When CaHe2TiF6 [Fm-3m] (keeping the CaHe2ZrF6 lattice) is calculated with DD-RSH-CAM, the theoretical direct band gap is 11.99 eV.
We ran hybrid DFT (HSE06) on SnCd2GeP4 [I-4] (ε_biax = +1.2% in the (100) plane) and found that its theoretical direct band gap is 1.355 eV, its E_strained − E_unstrained is 2.115 meV per atom and its mean in-plane stress (negative in compression) is 1.165 GPa.
When SnGe2SiS8 [P-4] (keeping the SnGe2SiSe8 lattice) is calculated with AM05, the theoretical direct band gap is 2.315 eV.
When ordered Sb2Se0.5Te2.5 [R-3m] is calculated with HISS, the theoretical direct band gap is 0.469 eV.
We ran rev-vdW-DF2 on tetragonal silicon disulfide and found that its theoretical direct band gap is 3.287 eV.
When ZnCaBaP2 [Cmc2_1] is calculated with DFT (LDA), the theoretical direct band gap is 0.648 eV.
We ran QSGW on Al2ZnGeO6 [R3] and found that its theoretical direct band gap is 7.464 eV.
We ran hybrid DFT (HSE06) on CaCs2I4 [I4/mmm] and found that its theoretical direct band gap is 4.942 eV.
When Al4PAs2Sb [P-42m] (+2.4% uniaxial strain along [110], other dimensions held) is calculated with hybrid DFT (HSE06), the theoretical direct band gap is 1.235 eV.
We ran hybrid DFT (HSE06) on Zn2Hg2BeSe5 [I-4m2] and found that its theoretical direct band gap is 1.347 eV.
When CdAs2PbO6 [R3] is calculated with HLE17, the theoretical direct band gap is 1.229 eV.
When germanium disulfide [I-42d] is calculated with hybrid DFT (HSE06), the theoretical direct band gap is 3.980 eV.
When SnSi5C6 [P31m] is calculated with GFN1-xTB (tight binding), the theoretical direct band gap is 2.833 eV.
When W2Se3Te [P3m1] (+3% biaxial strain in the (0001) plane, other dimensions held) is calculated with evGW0@r2SCAN, the theoretical direct band gap is 1.225 eV.
We ran r2SCAN+D3(BJ)-ATM on TiSi2C3 [P3m1] and found that its theoretical direct band gap is 1.384 eV.
We ran RS-DDH on AuSr2O2Br [R-3m] (keeping the Ba2AuO2Br lattice) and found that its theoretical direct band gap is 4.786 eV.
We ran TPSS on Ag2Bi2S3Se [C2] and found that its theoretical direct band gap is 0.594 eV.
When HfCu2Te3 [P2_1/m] is calculated with DFT (r2SCAN), the theoretical direct band gap is 0.553 eV.
When Cd2Pb4S3Se3 [C2/m] is calculated with M06-HF, the theoretical direct band gap is 5.928 eV.
When Ca3SeC3 [P-6m2] (-2.25% strain applied along the [0001] axis) is calculated with hybrid DFT (HSE06), the theoretical direct band gap is 2.783 eV, the E_strained − E_unstrained is 4.003 meV per atom and the σ (uniaxial, tension positive) is -2.993 GPa.
When NaRbTe [P4/nmm] is calculated with RS-DDH, the theoretical direct band gap is 3.314 eV.
We ran TASK on SnS [Cmc21] (at 2 GPa) and found that its theoretical direct band gap is 1.632 eV. When SnS (Pnma) at ambient pressure is measured, the smallest direct gap is 1.23 eV (20 K, photoreflectance).
When InSiP [R3m] is calculated with DFT (PBEsol), the theoretical direct band gap is 0.784 eV.
We ran DFT (PBEsol) on InNaLi2Cl6 [R3] and found that its theoretical direct band gap is 3.695 eV.
We ran hybrid DFT (HSE06) on Ga2Cu2SSe3 [C2] and found that its theoretical direct band gap is 1.571 eV and its orientationally averaged effective hole mass (harmonic average) is 0.340 m0. Experiment gives CuGaS0.5Se1.5 (alloy, I-42d) an optical gap of 1.67 eV (absorption).
When Hg2BeS3 [Imm2] is calculated with hybrid DFT (HSE06), the theoretical direct band gap is 1.488 eV.
We ran DFT (r2SCAN) on InSc5N6 [Pmmm] and found that its theoretical direct band gap is 0.841 eV.
When cadmium metaarsenate [P-31m] is calculated with GW (G0W0@r2SCAN), the theoretical direct band gap is 5.088 eV.
When LaAgO2 [P6_3/mmc] is calculated with DFT (r2SCAN), the theoretical direct band gap is 2.294 eV.
We ran vdW-DF-cx on Al6P2AsSb3 [P3m1] and found that its theoretical direct band gap is 0.444 eV.
When Rb2AsOF5 [I4mm] (-1% biaxial strain in the (110) plane) is calculated with DFT (r2SCAN), the theoretical direct band gap is 4.224 eV.
When Rb2K2BeAsP [R3m] is calculated with r2SCAN0, the theoretical direct band gap is 2.417 eV.